DFT results

PET-OMAD-S+D3(BJ) (machine-learned potential) run on GaInP2 in P3m1 finished: atomic volume = 22 A^3/atom
PET-MAD-S 1.6 (machine-learned potential) run on Pb2Sn4Se3Te3 in P2/m, -3.6% biaxial strain in the (001) plane finished: atomic volume = 30 A^3/atom
PBE+U run on Ni6OF11 in Amm2 finished: atomic volume = 11 A^3/atom
PBE run on Sn5Ge3 in P-43m, +2.4% biaxial strain in the (001) plane finished: atomic volume = 33 A^3/atom
PBE run on InGaPSb in Pmm2 finished: atomic volume = 28 A^3/atom
PET-OMat-S (machine-learned potential) run on AlTa3C2 MAX phase, biaxial ε_∥ = -2.4%, (10-10) plane finished: atomic volume = 13 A^3/atom; vs lab value: unstrained AlTa3C2 (P63/mmc): volume = 13.18 Å³/atom (293 K, diffraction)
LAK run on NiAs-type palladium monotelluride finished: atomic volume = 23 A^3/atom; vs lab value: volume = 21.17 Å³/atom (diffraction)
SCAN run on hexagonal close-packed zirconium finished: atomic volume = 23 A^3/atom; vs lab value: volume = 23.28 Å³/atom (diffraction)
MACE-MPA-0 (machine-learned potential) run on anatase titanium dioxide finished: atomic volume = 12 A^3/atom; vs lab value: volume = 11.37 Å³/atom (298 K, diffraction)
SevenNet-0 (machine-learned potential) run on Sn4Ir in Ccce finished: atomic volume = 24 A^3/atom; vs lab value: Sn4Ir (I41/acd): volume = 22.66 Å³/atom (diffraction)
PBE+D3(BJ) run on GaIn3Se4 in P3m1, uniaxial strain ε = +2% along [11-20] finished: atomic volume = 28 A^3/atom
rigid-ion Morse (force field) run on SnGeO4 in Cmmm, +0.75% biaxial strain in the (001) plane finished: atomic volume = 11 A^3/atom
LDA run on LiZnP in F-43m, -0.5% uniaxial strain along [001] finished: atomic volume = 15 A^3/atom; vs lab value: unstrained LiZnP (F-43m): volume = 16.08 Å³/atom (diffraction)
PBE run on V3Bi3N8 in Pm, uniaxial strain ε = +1.2% along [100] finished: atomic volume = 18 A^3/atom
PBE+D3(BJ) run on LiNaB2O4 in I-4, uniaxial strain ε = -3.6% along [110] finished: atomic volume = 8 A^3/atom
BLYP run on Ni3PtIr3Fe in P-4m2 (remark: doubtful) finished: atomic volume = 14 A^3/atom